Calculated properties

formula	symmetry	system	functional	remark	calculated electronic band gap [eV]	expt.
Hf<sub>2</sub>PSeSCl	-	2D sheet	HSE06 hybrid DFT	-	0.77	-
hexagonal diamond Si(0001)	-	slab thickness 6.3 Å, H-passivated	HSE06@PBE	-	1.85	bulk Si (4-layer polytype, P63/mmc): band gap 1.2 eV (optical transmission)
monoclinic SnPt<sub>2</sub>S<sub>2</sub>Se<sub>4</sub>	C2, no. 5	2D sheet, number of layers: 2	HSE06@PBE	-	1.93	-
KHg2	-	(110) film, about 11 Å thick	DFT-LDA	-	0.00	-
rhombohedral Sn<sub>4</sub>PbS<sub>3</sub>Te<sub>2</sub>(11-20)	R3m, no. 160	t<sub>film</sub> = 4.3 Å	r2SCAN meta-GGA	-	1.41	-
TiPt<sub>3</sub>	-	thin (111)-oriented layer, thickness ≈ 9 Å, Ir substituted for the outermost Pt	rVV10	-	0.00	-
wurtzite AlN(10-10)	P6<sub>3</sub>mc, no. 186	t<sub>film</sub> = 16.3 Å	HSE06@PBE	-	3.98	bulk AlN (wurtzite, P63mc): band gap 6.28 eV (300 K)
HfZrN2I2	R3m	-	HSEsol	-	1.55	-
monoclinic ordered Sn<sub>0.5</sub>Ge<sub>0.5</sub>Sb<sub>2</sub>Se<sub>2</sub>Te<sub>2</sub>	Cm, no. 8	-	HSE06 hybrid DFT	doubtful: the gap is so narrow that the bands may be crossed or inverted	0.07	-
rhombohedral ordered Mg<sub>0.5</sub>Zn<sub>0.5</sub>O(11-20)	R-3m, no. 166	t<sub>film</sub> = 9.1 Å	PBE0@PBE	-	3.51	Mg0.5Zn0.5O (alloy): band gap 4.5 eV (film)
Mg<sub>2</sub>Ag	-	thin (001)-oriented layer, thickness ≈ 10 Å, Zn substituted for the outermost Mg	DFT (PBEsol)	-	0.00	-
zircon-type ZrSiO<sub>4</sub>(110)	-	t<sub>film</sub> = 7.1 Å	GLLB-SC	-	7.37	bulk ZrSiO4 (body-centred tetragonal, I41/amd): band gap 6.5 eV (approximate)
rhombohedral ordered LiTa<sub>0.5</sub>Nb<sub>0.5</sub>O<sub>3</sub>	R3, no. 146	-	DFT (PBE)	-	3.49	-
tetragonal SnC<sub>3</sub>Si<sub>12</sub>	I-4m2, no. 119	-	DFT (PBE)	-	0.00	-
CaF2-type NiSi<sub>2</sub>(110)	-	t<sub>film</sub> = 5.8 Å	DFT (PBE)	-	0.00	-
rhombohedral ordered YAl<sub>2.5</sub>In<sub>0.5</sub>N<sub>4</sub>	R-3m, no. 166	-	DFT (PBEsol)	-	0.77	-